Simulation summary

At the DFT-PBEsol level, Ga substituting for Ge (site 4 of 6) in Ge6STe5 (P1) (1 in 12) shows a substitutional energy of -0.1 eV.
At the DFT-r2SCAN level, P substituting for C (next to 4 Si) in WSiC2 (P3m1) (1 in 16) shows a N(E) within ~0.4 eV of EF of 0.291 states/eV per atom.
At the DFT-PBEsol level, FeCr2S4 (I41/amd) shows a N(E) within ~0.4 eV of EF of 0.520 states/eV per atom, a spin polarization near EF of 77.69 % and a largest on-site spin moment of 2.666 μ_B. In experiments on FeCr2S4 (Fd-3m), the ordered moment is 3.69 μB (for Fe, 4 K, neutron powder diffraction).
At the optB88-vdW level, the point defect Cu_Sn in tetragonal tin lead oxide SnPb3O4 (I4mm) (1-in-4 replacement) shows a net μ_spin per cell of 1 μ_B and a largest on-site spin moment of 0.486 μ_B.
According to rSCAN, cubic ordered Ba0.75Sr0.25S (Pm-3m) (remark: doubtful: it includes the strain energy of another functional's geometry) has a ΔH_mix relative to SrS (Fm-3m) and BaS (Fm-3m) of 25.18 meV/atom.
According to DFT-PBE, a two-dimensional (2D) nanosheet of alpha-GeS (3 layers thick) (remark: doubtful) has an electron band mass of 0.49 m0.
At the DFT-PBE level, the point defect Ga_Si (site 3 of 4) in orthorhombic ordered Hf0.5Ti0.5Si2 (Amm2) (with 25% gallium) (remark: doubtful) shows a unit cell dimension c of 14.12 Å.
According to DFT (LDA), trigonal ZrMoCN(11-20) surface (P3m1) (t_film = 6.0 Å) has a N(E) within ~0.2 eV of EF of 0.689 states/eV per atom.